La2Au in P-3m1 | HSE06 (remark: without LO-TO splitting) | highest zone-center phonon frequency: 99 cm-1
Li₃O₄V in I4̄2m | PBEsol | volume: 10.5 Å³/atom; vs expt.: Li3O4V (Pmn21): volume 10.65 Å³/atom (diffraction)
Cd₂S₃SeZn₂ in P3m1 | LDA | formation energy: -0.74 eV/atom
C₅Mo₂W₃ in P6̄m2 | optB86b-vdW | formation energy: -0.23 eV/atom
CsKMg2As2 in P4mm, on the lattice of CsKMg2P2 | HSE06 | theoretical smallest direct gap: 2.045 eV
ThCr2Si2-type Co₂Si₂Sr | HSE12s | density of states within about 0.2 eV of the Fermi level: 0.205 states/eV per atom
AgAuHgSeSiTe₃ in P1 | PBEsol | shear modulus (Hill average): 11.97 GPa | Young's modulus (Hill average): 32.34 GPa | Poisson's ratio (Hill average): 0.351 | longitudinal speed of sound in a polycrystal: 2.691 km/s | transverse speed of sound in a polycrystal: 1.289 km/s | elastic Debye temperature: 141.0 K
Ru₅Ti in Cmmm | PBEsol | volume: 13.8 Å³/atom
WB2 in Cmmm | OFR2 | volume: 8.8 Å³/atom; vs expt.: WB2 (P6/mmm): volume 8.03 Å³/atom (diffraction)
NTa in P6₃/mmc | r2SCAN | volume: 10.6 Å³/atom; vs expt.: volume 9.89 Å³/atom (diffraction)
BBi₅Ga₃In in R3m | BLYP | formation energy: 0.18 eV/atom
AgInMgNi in F4̄3m | r2SCAN | formation energy: -0.12 eV/atom
AsMgPSn in I2₁2₁2₁ | LDA | theoretical band gap: 0.90 eV
BrCl in Cmcm, +1% biaxial strain parallel to (100), zero out-of-plane strain | HSE06+D3 | mean distance to the nearest neighbour: 2.374 Å | shortest distance from Cl to its first shell of neighbours: 2.374 Å | longest distance from Cl to its first shell of neighbours: 2.374 Å
Au₃Ca₂Si in Pmm2 | PET-OMAD-S (machine-learned potential) | shear modulus (Hill average): 27.76 GPa | Young's modulus (Hill average): 73.08 GPa | Poisson's ratio (Hill average): 0.316 | longitudinal speed of sound in a polycrystal: 3.346 km/s | transverse speed of sound in a polycrystal: 1.735 km/s | elastic Debye temperature: 209.6 K
Ag₈W in I4/mmm | PBEsol | density of states within about 0.2 eV of the Fermi level: 0.493 states/eV per atom